Simulation summary

- Sr2IrP in #11: r²SCAN+rVV10 electric field gradient Vzz at Ir -53.0 ×10²¹ V/m², (Vxx − Vyy)/Vzz at the Ir site 0.10, abs(CQ) for Ir 1047 MHz, highest Ir NQR frequency 524 MHz
- YCu3Au2 in #191: r2SCAN meta-GGA electric field gradient Vzz at Au -14.2 ×10²¹ V/m², (Vxx − Vyy)/Vzz at the Au site 0.00, abs(CQ) for Au 187 MHz, highest Au NQR frequency 93.6 MHz
- InIrO4 in #13: r2SCAN meta-GGA abs(CQ) for Ir 209 MHz, highest Ir NQR frequency 116 MHz
- Sc4CoPd2 in R-3m: r2SCAN meta-GGA mean spins by Hirshfeld partitioning (Co) 1.15 μB
- WCrIr6 in #187: r²SCAN + spin-orbit coupling orbital moment of W for c-axis magnetisation -0.012 μ_B, W orbital moment for magnetization along the a axis -0.003 μ_B
- Ni2TiSn in Fm-3m: MS2 lattice constant a 6.047 Å; vs measured: a = 6.095 Å (full-Heusler cubic, powder)
- YZrZn2 in #123: r2SCAN meta-GGA Ranganathan–Ostoja-Starzewski anisotropy index 1.4
- NiOsF6 in #148, Os-189 Moessbauer spectrometry: r2SCAN meta-GGA Os quadrupole coupling constant 30.65 mm/s, electric field gradient Vzz at Os 43.0 ×10²¹ V/m², (Vxx − Vyy)/Vzz at the Os site 0.10
- Y5AlSi2 in #140: r2SCAN meta-GGA resistivity × MFP, worst axis 66.8 ×10⁻¹⁶ Ω m²
- film of ThN (100) on Cu3NbSe4 (100): r²SCAN+rVV10 interfacial dipole shift -1.84 eV
- RbVO2(IO3)2 in #2: r2SCAN meta-GGA Rb RMS displacement per axis at 0 K 0.055 Å, V RMS displacement per axis at 0 K 0.044 Å, I RMS displacement per axis at 0 K 0.038 Å, O RMS displacement per axis at 0 K 0.067 Å
- HfZrO4 in Cmmm, electrons: PBEsol on HSE06 bands + spin-orbit coupling (remark: The power factor isn't converged with the carriers' mesh of wavevectors) highest phonon energy ħω_max 96 meV
- Zr4AuAlN2 in #187, Au-197 Moessbauer spectrometry: r2SCAN meta-GGA QS(Au) -5.43 mm/s, electric field gradient Vzz at Au -51.2 ×10²¹ V/m², (Vxx − Vyy)/Vzz at the Au site 0.00
- FeVSe3 in #4: r²SCAN+rVV10 distance between the nearest iron and selenium atoms 2.34 Å, distance between the nearest vanadium and selenium atoms 2.46 Å
- VAsTe4 in C2/m: r²SCAN + spin-orbit coupling V orbital moment for magnetization along [103] 0.001 μ_B
- Cu3VTe3S in #160, Si at the vanadium position: HSE06 hybrid DFT trap level Et − Ev (−/0) 0.06 eV, trap depth Ec − Et (−/0) 0.99 eV